| Compound | Symmetry | Method | Volume [Å³/atom] | measured |
|---|---|---|---|---|
| Al2SnSe4 | #5 | vdW-DF-cx | 26.2 | - |
| BaSeS | #9 | r2SCAN meta-GGA | 31.8 | - |
| K3ScAs2 | #72 | r2SCAN+rVV10 | 33.3 | - |
| Na3Mg2SbO6 | #12 | r2SCAN+rVV10 | 10.9 | - |
| Re2RuOs2 | #194 | r2SCAN meta-GGA | 14.2 | - |
| TaRh2B | #62 | r2SCAN meta-GGA | 12.6 | - |
| Cs2PtAs2 | #63 | r2SCAN meta-GGA | 34.5 | - |
| ScHf10N12 | #156 | r2SCAN meta-GGA | 11.8 | - |
| Li4TaN3 | #73 | r2SCAN meta-GGA | 10.4 | volume 10.57 Å³/atom (diffraction) |
| PtIn | #191 | DFT (PBE) | 21.1 | - |
| monticellite (CaMgSiO4) | #62 | r2SCAN meta-GGA | 12.1 | volume 12.24 Å³/atom (diffraction) |
| Li2WO4 | #227 | r2SCAN meta-GGA | 10.8 | Li2WO4 (C2/c): volume 10.36 Å³/atom (diffraction) |
| CaPb(BO3)2 | #148 | HSE06+D3 | 11.4 | - |
| ThZnAsN | #129 | HSE06+D3 | 17.9 | - |
| Nb5Ga3 | I4/mcm | r2SCAN meta-GGA | 16.8 | volume 16.78 Å³/atom (diffraction) |
| SrPb(BO3)2 | #148 | r2SCAN+rVV10 | 12.5 | - |